## SrCaAl4Si4 (#10), under biaxial strain of -3% in the (001) plane, other dimensions fixed
revTPSS results
remark: doubtful
D(E) averaged from about 0.2 eV below to about 0.2 eV above E_F: 0.109 states/eV per atom

## Fe4Co3Pd (#65), at the lattice parameters of Fe4Co3Ni
DFT (PBE) results
D(E) averaged from about 0.2 eV below to about 0.2 eV above E_F: 0.957 states/eV per atom
spin polarisation near the Fermi level: -71.07 %
highest spin moment of any atom: 2.752 μ_B

## ordered MnS0.5Te0.5 (#187), [11-20]–[0001] shear strain: +3.6%
DFT (PBE) results
remark: doubtful
D(E) averaged from about 0.2 eV below to about 0.2 eV above E_F: 0.134 states/eV per atom

## corundum-type Ti2O3 (R-3c)
DFT (PBEsol) results
remark: doubtful
D(E) averaged from about 0.2 eV below to about 0.2 eV above E_F: 0.406 states/eV per atom

## L12 PdFe3
DFT (r2SCAN) results
D(E) averaged from about 0.2 eV below to about 0.2 eV above E_F: 1.005 states/eV per atom
spin polarisation near the Fermi level: -70.74 %
highest spin moment of any atom: 3.016 μ_B

## NbMoSe4 (Cm), +1.5% uniaxial strain along [100]
rev-vdW-DF2 results
D(E) averaged from about 0.2 eV below to about 0.2 eV above E_F: 0.636 states/eV per atom
ΔE vs. the undeformed cell: 0.622 meV per atom
uniaxial stress (+ tensile, − compressive): 0.687 GPa

## Mo3CrN4 (#10)
DFT (PBEsol) results
D(E) averaged from about 0.2 eV below to about 0.2 eV above E_F: 0.554 states/eV per atom
highest spin moment of any atom: 0.000 μ_B

## yttrium nickel borocarbide (#139)
DFT (r2SCAN) results
D(E) averaged from about 0.2 eV below to about 0.2 eV above E_F: 0.463 states/eV per atom

## NbWO4 (#119), uniaxially strained by +2.25% along [100]
DFT (PBE) results
D(E) averaged from about 0.2 eV below to about 0.2 eV above E_F: 0.233 states/eV per atom

## Ni2GaAs (Pmn21), +2% uniaxial strain along [010], other dimensions held
DFT (LDA) results
D(E) averaged from about 0.2 eV below to about 0.2 eV above E_F: 0.405 states/eV per atom

## Ta2WMo2 (I4mm), +1.5% biaxial strain in the (001) plane, other dimensions held
DFT (PBEsol) results
D(E) averaged from about 0.2 eV below to about 0.2 eV above E_F: 0.522 states/eV per atom
ΔE vs. the undeformed cell: 12.31 meV per atom
average in-plane stress (tensile positive): 8.607 GPa

## RbN2 (I4/mmm)
DFT (r2SCAN) results
D(E) averaged from about 0.2 eV below to about 0.2 eV above E_F: 0.660 states/eV per atom
mean carrier speed at the Fermi energy: 3.318 10⁵ m/s

## Ge2Ga2S5 (#164)
SCAN results
D(E) averaged from about 0.2 eV below to about 0.2 eV above E_F: 0.080 states/eV per atom

## SrPbRu2O6 (#121), under biaxial strain of +2.4% in the (100) plane, other dimensions fixed
DFT (PBE) results
D(E) averaged from about 0.2 eV below to about 0.2 eV above E_F: 0.467 states/eV per atom
spin polarisation near the Fermi level: -36.45 %
highest spin moment of any atom: 1.337 μ_B
average in-plane stress (tensile positive): 8.002 GPa

## GaAlCO (#156), under 10 GPa
MS2 results
remark: doubtful: the average over energy may be far from the value at the Fermi level itself, and can even change the other way
D(E) averaged from about 0.2 eV below to about 0.2 eV above E_F: 0.088 states/eV per atom

## CsCl-type YCu
DFT (PBEsol) results
D(E) averaged from about 0.2 eV below to about 0.2 eV above E_F: 0.583 states/eV per atom
mean carrier speed at the Fermi energy: 5.811 10⁵ m/s
isotropic shear modulus μ (Hill approximation): 38.53 GPa
polycrystalline Young's modulus (Hill): 99.09 GPa
elastic stiffness coefficient c11: 125.9 GPa
elastic stiffness coefficient c12: 52.70 GPa
expt.: C11 = 113.4 GPa (300 K, experiment quoted from Morris et al. 2004), C12 = 48.4 GPa (300 K, experiment quoted from Morris et al. 2004)

## niccolite (nickel arsenide)
DFT (LDA) results
D(E) averaged from about 0.2 eV below to about 0.2 eV above E_F: 0.546 states/eV per atom

## SiSbI (P3m1)
r2SCAN+rVV10 results
D(E) averaged from about 0.2 eV below to about 0.2 eV above E_F: 0.406 states/eV per atom
mean carrier speed at the Fermi energy: 5.805 10⁵ m/s

## PbSiGe2 (#160), uniaxially strained by -2% along [1-100]
PW91 results
D(E) averaged from about 0.2 eV below to about 0.2 eV above E_F: 0.162 states/eV per atom
mean carrier speed at the Fermi energy: 6.372 10⁵ m/s
ΔE vs. the undeformed cell: 2.333 meV per atom
uniaxial stress (+ tensile, − compressive): -1.365 GPa

## Ni6SbSe2 (#107)
optB88-vdW results
D(E) averaged from about 0.2 eV below to about 0.2 eV above E_F: 0.865 states/eV per atom

## Ti2CCl2 (P-3m1)
r2SCAN+rVV10 results
D(E) averaged from about 0.2 eV below to about 0.2 eV above E_F: 0.294 states/eV per atom

## GeBiGaTe4, sheet
rev-vdW-DF2 results
D(E) averaged from about 0.2 eV below to about 0.2 eV above E_F: 0.360 states/eV per atom

## ordered ReS1.5Se0.5, nanosheet
DFT (PBE) results
D(E) averaged from about 0.2 eV below to about 0.2 eV above E_F: 0.287 states/eV per atom
average in-plane Young's modulus Y_2D: 99.50 N/m

## NiAs-type titanium monosulfide, uniaxially strained by -0.8% along [0001]
DFT (LDA) results
D(E) averaged from about 0.2 eV below to about 0.2 eV above E_F: 0.593 states/eV per atom

## Fe2PtPd (#47)
DFT (PBE) results
D(E) averaged from about 0.2 eV below to about 0.2 eV above E_F: 0.678 states/eV per atom
spin polarisation near the Fermi level: -50.22 %
highest spin moment of any atom: 2.947 μ_B

## high-temperature hexagonal cesium copper trichloride (#194), under 3 GPa
DFT (PBE) results
D(E) averaged from about 0.2 eV below to about 0.2 eV above E_F: 0.692 states/eV per atom
spin polarisation near the Fermi level: -92.04 %
highest spin moment of any atom: 0.522 μ_B
expt.: CsCuCl3 (hexagonal, P6122) at ambient pressure: ordered moment = 0.58 μB (for Cu, 4.2 K)

## Ni5Au3 (#139), under biaxial strain of -3% in the (110) plane, other dimensions fixed
DFT (LDA) results
D(E) averaged from about 0.2 eV below to about 0.2 eV above E_F: 1.510 states/eV per atom
spin polarisation near the Fermi level: -63.59 %
highest spin moment of any atom: 0.476 μ_B

## anti-NiAs-type niobium nitride, uniaxially strained by +2% along [0001]
optB88-vdW results
D(E) averaged from about 0.2 eV below to about 0.2 eV above E_F: 0.196 states/eV per atom
mean carrier speed at the Fermi energy: 3.989 10⁵ m/s
ΔE vs. the undeformed cell: 7.299 meV per atom
uniaxial stress (+ tensile, − compressive): 10.89 GPa

## ordered W0.5Mo0.5N (#25)
DFT (PBEsol) results
D(E) averaged from about 0.2 eV below to about 0.2 eV above E_F: 0.510 states/eV per atom
mean carrier speed at the Fermi energy: 5.603 10⁵ m/s
isotropic shear modulus μ (Hill approximation): 165.6 GPa
polycrystalline Young's modulus (Hill): 434.9 GPa

## beta-brass (ZnCu)
WC results
D(E) averaged from about 0.2 eV below to about 0.2 eV above E_F: 0.239 states/eV per atom
mean carrier speed at the Fermi energy: 13.19 10⁵ m/s

## TaWS4 (#187)
rev-vdW-DF2 results
D(E) averaged from about 0.2 eV below to about 0.2 eV above E_F: 0.395 states/eV per atom

## InGe (#119), at the lattice parameters of PbGe
DFT (PBE) results
D(E) averaged from about 0.2 eV below to about 0.2 eV above E_F: 0.572 states/eV per atom
mean carrier speed at the Fermi energy: 9.364 10⁵ m/s